C28H12F4I2N2 (P-1): theory against experiment

Volume
- calculated, r2SCAN+rVV10: 11.65 Å³/atom
- experiment: 12.53 Å³/atom (293 K, diffraction)